DFT results

Calculations on monoclinic In₅AlP₆ (Pm) with DSH yield a theoretical band-gap energy of 1.7 eV.

With r²SCAN+rVV10, we obtain for the (110) surface of Rb3CoH6 (Fm-3m) (8.9 Å film) a theoretical band-gap energy of 1.3 eV.

Calculations on a slab cut parallel to the (100) plane of ZrCoPt₂ (~8 Å thick ({110} of the parent tetragonal lattice), outermost Co replaced by Fe) with HSE yield a theoretical band-gap energy of 0.0 eV.

Calculations on the (110) surface plane of tetragonal Mg₃Au₂Zn (P4/mmm) (film thickness 11.7 Å) with HSE yield a theoretical band-gap energy of 0.0 eV.

Calculations on the (11-20) surface plane of rhombohedral CdZn₃S₄ (R3m) (film thickness 3.9 Å) with HSE yield a theoretical band-gap energy of 3.7 eV. As measured, Cd0.25Zn0.75S (alloy, P63mc) has a band gap of 3.2 eV (film, optical absorption).

Calculations on the (100) surface plane of tetragonal Nb₂RuSi₂ (P4/mbm) (film thickness 6.1 Å) with HISS yield a theoretical band-gap energy of 0.0 eV.

With HSE, we obtain for the (010) surface plane of monoclinic Pb₄S₃Se (P2₁/m) (film thickness 4.2 Å) a theoretical band-gap energy of 2.4 eV.

With HSE, we obtain for the (110) surface plane of tetragonal magnesium germanium nitride (I-42d) (film thickness 6.6 Å) a theoretical band-gap energy of 3.0 eV. As measured, MgGeN2 (Pna21) has a band gap of 4.28 eV (film, optical transmittance).

With GGA-PBEsol, we obtain for the (110) surface of BaSr3Cu2 (C2/m) (12.5 Å film) a theoretical band-gap energy of 0.0 eV.

With r²SCAN+rVV10, we obtain for Au2Ag3 (Immm) a theoretical band-gap energy of 0.0 eV.

With GGA-PBEsol, we obtain for LiSbF6 (R-3) a theoretical band-gap energy of 5.1 eV.

Calculations on the (010) surface plane of monoclinic Ba₂Au₆AgZn (C2/m) (film thickness 6.9 Å) with GGA-PBEsol yield a theoretical band-gap energy of 0.0 eV.

Calculations on rhombohedral La₄Ti₃O₁₂ (R-3) with TASK yield a theoretical band-gap energy of 3.9 eV. Experimentally, La4Ti3O12 (R-3) has a band gap of 3.9 eV (powder, diffuse reflectance).

Calculations on the (100) surface plane of tetragonal ReCr₂O₆ (P4₂/mnm) (film thickness 9.0 Å) with HISS (remark: doubtful: the cells may be in different spin or electronic states, so their differences needn't come from the stated change) yield a theoretical band-gap energy of 1.3 eV.

Calculations on orthorhombic PbCdSnTe₃ (Imm2) with vdW-DF2 yield a theoretical band-gap energy of 0.0 eV.

With HISS+SOC, we obtain for the (100) surface of Ca2PtO4 (Pbam) (14.3 Å film) a theoretical band-gap energy of 2.2 eV.